Simulation summary

Q: What does LDA give for Hf3VCN3 in Amm2 (spins ferromagnetic)?
A: The net spin moment is 0.02 μ_B/atom.

Q: What does PBE give for a sheet of ZrSSe?
A: The lowest zone-centre optic mode frequency (negative when imaginary) is 104.6 cm^-1.

Q: What does HSE06@PBE give for silver plumbite in C2/c?
A: The calculated electronic band gap is 2.44 eV.

Task: estimate the PBE+D3(BJ) result for InGa3Se2S2 in P3m1 (uniaxial [1-100] strain of -3%).
Answer: unit-cell parameter a 3.674 Å, lattice parameter c 15.99 Å, calculated density 4.759 g/cm^3, average nearest-neighbor distance 2.436 Å, minimum distance from In to its nearest neighbors 2.493 Å and distance from indium to the furthest atom in its first coordination sphere 2.619 Å

Task: estimate the HSE06@PBE result for α-silicon nitride (pressure: 1.5 GPa).
Answer: calculated minimum direct band gap 6.173 eV
Measurements on Si3N4 (P31c) at ambient pressure find an optical gap of 5.6 eV (powder, diffuse reflectance edge).

Task: estimate the rev-vdW-DF2 result for Ge2As2Te5 in P-3m1 (pressure: 1 GPa).
Answer: V/N 27.0 Å³ per atom

Task: estimate the PBE result for HfSn2SiO8 in Pm (remark: doubtful: it includes the strain energy of another functional's geometry).
Answer: E_f -2.26 eV atom⁻¹

Task: estimate the PET-MAD-S 1.6 (machine-learned potential) result for Na2MgZnAs2 in P-4m2 (+2% biaxial strain in the (001) plane, other dimensions held).
Answer: lowest zone-centre optic mode frequency (negative when imaginary) 91.42 cm^-1

Q: What does MACE-MPA-0 (machine-learned potential) give for Hg2AsCl in R3m (remark: without LO-TO splitting)?
A: The highest Γ-point phonon frequency is 186 cm^-1.

Task: estimate the LDA result for PbSiC2 in Pmm2 (pressure: 0.5 GPa).
Answer: density of electronic states g(E) within roughly 0.2 eV on either side of the Fermi level 0.289 states/eV per atom and mean Fermi velocity ⟨v_F⟩ 7.969 10⁵ m/s

Q: What does LDA give for MoPb2 in P6422 (-2.25% strain along [1-100], no Poisson relaxation)?
A: The strain energy per atom is 5.798 meV/atom and the uniaxial tensile stress (negative in compression) is -4.101 GPa.

Q: What does PBE0@PBE give for a sheet of W4Se7S?
A: The calculated minimum direct band gap is 2.808 eV.

Q: What does PBE give for lithium hexafluoromanganate(IV) in P-31c (antiferromagnetic order between adjacent (0001) planes)?
A: The V/N is 10.8 Å³ per atom.
Experimentally, Li2MnF6 (P-3m1) has a volume of 10.44 Å³/atom (diffraction).

Task: estimate the revPBE+D3(BJ) result for a free-standing 2D crystal of BiSb5Se3Te6 (-0.75% uniaxial strain along the shortest lattice vector) (remark: doubtful: the k-points may have missed a band edge, or a crossing of bands).
Answer: E_vac − E_VBM 4.92 eV

Task: estimate the PET-MAD-S 1.6+D3(BJ) (machine-learned potential) result for Hg2STe in P3m1 (on the lattice of Cd2STe) (remark: without LO-TO splitting).
Answer: highest Γ-point phonon frequency 251 cm^-1

Q: What does MS2 give for Mg4HfTiO8 in P2221 (remark: doubtful)?
A: The harmonic mean of the directional hole effective masses is 1.595 m_0.

Q: What does HSE06@PBE give for anti-K2NiF4-type Ca4Sb2O?
A: The calculated electronic band gap is 1.70 eV.

Task: estimate the PBEsol result for ordered GeSe0.5Te0.5 in Cm (Cm-type order, 39% pairs of dissimilar atoms).
Answer: V/N 23.9 Å³ per atom

Q: What does PBEsol give for ordered W0.5Mo0.5N in P3m1?
A: The density of electronic states g(E) within roughly 0.2 eV on either side of the Fermi level is 0.677 states/eV per atom.

Task: estimate the CHGNet 0.3.0 (machine-learned potential) result for B2 CoAl in Pm-3m (on the lattice of CoFe).
Answer: bulk modulus 192 GPa
In the lab, unstrained CoAl (Pm-3m) shows a bulk modulus of 162 GPa.

Task: estimate the PBE result for BiSbO2Te2 in Cmmm.
Answer: density of electronic states g(E) within roughly 0.2 eV on either side of the Fermi level 0.363 states/eV per atom

Task: estimate the r2SCAN result for MoNbRe2 in C2/m.
Answer: average distance from the Mo site to its 8 nearest neighbors 2.730 Å

Task: estimate the SevenNet-0 (machine-learned potential) result for lithium nickel oxide in P4/mmm.
Answer: lowest zone-centre optic mode frequency (negative when imaginary) 154.8 cm^-1

Q: What does PET-OMat-S (machine-learned potential) give for Hf2ZrTi2N5 in R3m (+0.75% isotropic strain within the (0001) plane)?
A: The V/N is 11.1 Å³ per atom.

Task: estimate the PBE result for La3GdPt4Bi4 in P-43m (+0.75% uniaxial strain along [001]).
Answer: calculated electronic band gap 0.00 eV

Task: estimate the PET-OMAD-S (machine-learned potential) result for TiIr3O8 in C2/m (pressure: 10 GPa).
Answer: V/N 10.2 Å³ per atom

Task: estimate the PET-OMat-S (machine-learned potential) result for Ni4BC in I422.
Answer: lowest zone-centre optic mode frequency (negative when imaginary) -181.7 cm^-1

Task: estimate the SevenNet-0 (machine-learned potential) result for RuCo2Ni2Si10 in R-3m (+1% biaxial strain in the (0001) plane).
Answer: strain energy per atom 0.823 meV/atom and average of the two in-plane principal stresses (tension taken as positive) 0.927 GPa

Q: What does PET-OMat-S (machine-learned potential) give for ordered NiGe0.25Si0.75 in R3?
A: The lowest zone-centre optic mode frequency (negative when imaginary) is 105.1 cm^-1.

Task: estimate the PBEsol result for ScAl2B5As8 in Cm.
Answer: V/N 16.8 Å³ per atom

Task: estimate the PBEsol result for MoPt9 in P-6m2.
Answer: E_f -0.03 eV atom⁻¹

Task: estimate the PBEsol result for B20 MnSi in P213.
Answer: net spin moment 0.46 μ_B/atom
In experiments on it, the saturation moment per atom is 0.2 μB (cubic B20, single crystal, SQUID magnetometry).